How well do first-principles methods describe alpha-SnSe?

Young's modulus: calculated: r2SCAN+D3 46.1 GPa; r2SCAN+rVV10 48 GPa; vdW-DF-cx 55.9 GPa; rVV10 39.6 GPa; PBEsol 55.9 GPa; HSE06+D3 69.2 GPa; vdW-DF3-opt2 48.7 GPa; PBE0 42.2 GPa; optB86b-vdW 49.1 GPa; r2SCAN 39 GPa; LDA 57.78 GPa; PBE 36.2 GPa; revPBE+D3 62.6 GPa; revPBE 24.5 GPa | experiment: 26.4 GPa (ultrasonic pulse echo)
Shear modulus: calculated: BEEF-vdW 12.5 GPa; r2SCAN 16 GPa; PBE+D3 22.2 GPa; PBEsol 22.4 GPa; r2SCAN+rVV10 19.5 GPa; rVV10 15.52 GPa; PBE 14.6 GPa; optB88-vdW 16.6 GPa; HSEsol 22.6 GPa; MS2 21.2 GPa; LDA 22.86 GPa; r2SCANh 16.3 GPa; SCAN 16.2 GPa; PBE0 17.5 GPa | experiment: 16 GPa (α)
Formation energy: calculated: PBEsol -0.439 eV/atom; PBE0 -0.438 eV/atom; PBE -0.438 eV/atom; HSE06 -0.436 eV/atom; optB88-vdW -0.481 eV/atom; MACE-MPA-0 (a learned potential that was trained on PBE), at its own relaxed structure and not DFT's -0.446 eV/atom; r2SCAN -0.455 eV/atom; vdW-DF3-opt2 -0.466 eV/atom; r2SCAN, corrected for spin-orbit coupling -0.446 eV/atom; vdW-DF-cx -0.454 eV/atom; vdW-DF2 -0.489 eV/atom; LAK -0.419 eV/atom; LDA -0.43 eV/atom; BEEF-vdW -0.47 eV/atom | experiment: -88.7 kJ/mol, or -0.46 eV/atom (formation enthalpy, 298.15 K); -21.5 kcal/mol, or -0.466 eV/atom (formation enthalpy, 298 K)
Band gap: calculated: GW (G0W0@PBE) 0.80 eV; DD-RSH-CAM with spin-orbit coupling, on the r2SCAN+rVV10 structure 0.94 eV; GW (G0W0@PBEsol) 0.75 eV; B3LYP, on the r2SCAN+rVV10 structure 1.55 eV; PBE 0.54 eV; PBE0 1.76 eV; WC 0.48 eV; evGW0, on the r2SCAN+rVV10 structure 1.31 eV; GW (G0W0@HSE06) 1.16 eV; rVV10 0.56 eV; DD-r2SCANH with spin-orbit coupling 1.10 eV; LDA 0.47 eV; r2SCAN 0.92 eV; PBEsol 0.38 eV | experiment: 0.9 eV (Pnma, indirect); 0.88 eV (B29); 0.8 eV (orthorhombic layered (GeS type), single crystal, 300 K, optical reflectance)
Debye temperature: calculated: r2SCAN+rVV10 197 K | experiment: 210 K (orthorhombic, 80 K); 142 K (single crystal, 300 K, from elastic constants, from sound velocities along b, ultrasonic pulse-echo); 189 K (polycrystal, calorimetric, T^3 term of the low-temperature heat capacity)
Density: calculated: HSE06 5.89 g/cm³; optB86b-vdW 6.07 g/cm³; rVV10 5.689 g/cm³; r2SCAN 5.8 g/cm³; vdW-DF-cx 6.26 g/cm³; rev-vdW-DF2 6 g/cm³; PBE 5.8 g/cm³; r2SCAN+rVV10 6.04 g/cm³; vdW-DF3-opt2 6.07 g/cm³ | experiment: 6.17 g/cm³ (273 K); 6.18 g/cm³ (orthorhombic); 6.179 g/cm³ (273 K); 6.2 g/cm³